DFT results

Q: What does r2SCAN give for Pd2NbAl (P4/mmm)?
A: The ΔEf is -0.62 eV/atom.

Q: What does PBEsol give for tetragonal lead titanium oxide (P4mm)?
A: The ΔEf is -2.38 eV/atom.
When it is measured, the formation enthalpy is -1194 kJ/mol (298 K, Kubaschewski's thermochemical tables).

Task: estimate the r2SCAN+rVV10 result for Sn2Sb2Se5 (P-3m1).
Answer: ΔEf -0.34 eV/atom
As measured, Sn2Sb2Se5 (phase not stated) has a formation enthalpy of -338.6 kJ/mol (298 K, EMF).

Task: estimate the r2SCAN result for Os2Be2Al (P4/mbm).
Answer: ΔEf -0.42 eV/atom

Task: estimate the r2SCANh result for RbAuS3 (C2/c).
Answer: ΔEf -0.56 eV/atom

Task: estimate the r2SCAN result for Cd2Ge2AsP3 (C2).
Answer: ΔEf -0.16 eV/atom

Task: estimate the r2SCAN+rVV10 result for CoNbO4 (I41md).
Answer: ΔEf -2.22 eV/atom

Q: What does r2SCAN give for kappa-phase Zr9W4Fe?
A: The ΔEf is -0.01 eV/atom.